Simulation summary

When TiMo2ReS8 [P-6m2] is calculated with rev-vdW-DF2, the E_f is -0.94 eV per atom. When CdZn3O4 [Cm] ((001)-plane biaxial strain: +1.5%) is calculated with PBEsol+D3(BJ), the computed band gap is 0.20 eV. Measurements on CdZn3O4 (alloy, P63mc) find a band gap of 2.46 eV (film, near-band-edge luminescence). When Pb2ZrHfO6 [P4/mmm] is calculated with r2SCAN, the computed smallest direct gap is 2.883 eV. We ran GW (G0W0 from PBE) on GaAl2N3 [Immm] ((001)-plane biaxial strain: +2%) and found that its computed smallest direct gap is 3.862 eV. When GaAl2N3 (alloy, P63mc) is measured, the band gap is 4.87 eV (film, optical transmittance and reflectance). When TbFe4Al8 [I4/mmm] is calculated with PBE, the volume per atom is 14.6 Å³/atom. We ran r2SCAN on Ge2Si3 [C2/m] (remark: doubtful) and found that its electron band mass is 0.26 m0. We ran LDA on InGa3O6 [R3] ((0001)-plane biaxial strain: +1.5%) and found that its energy difference ΔE with respect to the unstrained lattice is 5.915 meV atom⁻¹ and its direction-averaged in-plane stress σ_ip (positive for tension) is 6.422 GPa. We ran optB88-vdW on ZrO2 [Ccce] (on the lattice of TiO2) and found that its electron band mass is 1.10 m0. When LiSbO3 [R-3] (-1.5% biaxial strain in the (11-20) plane) is calculated with PBE, the computed band gap is 2.83 eV. We ran r2SCAN on La2NiSiTe6 [P4/mmm] and found that its computed band gap is 0.00 eV. We ran PBEsol on PdCoGeSi [Pm] and found that its mean density of states in a window of roughly ±0.2 eV centred on E_F is 0.322 states/eV per atom. We ran SevenNet-l3i5 (machine-learned potential) on HgZnTe2 [P3m1] and found that its volume per atom is 33.2 Å³/atom.